DFT results

When γ-silicon nitride (#227) is calculated with DFT-r2SCAN, the E_form is -1.12 eV/atom. Measurements on it find a formation enthalpy of -776 kJ/mol (powder, oxide melt drop solution calorimetry).
When CoMnSe2 (Pmc21) is calculated with r2SCAN+rVV10, the E_form is -0.57 eV/atom.
When phosphorus pentabromide (#194) is calculated with optB86b-vdW, the E_form is -0.14 eV/atom. Experimentally, PBr5 (Pbcm) has a formation enthalpy of -276 kJ/mol (298 K, relative to white phosphorus).
We ran DFT-r2SCAN on Mn3Cs2S4 (#21) and found that its E_form is -1.32 eV/atom.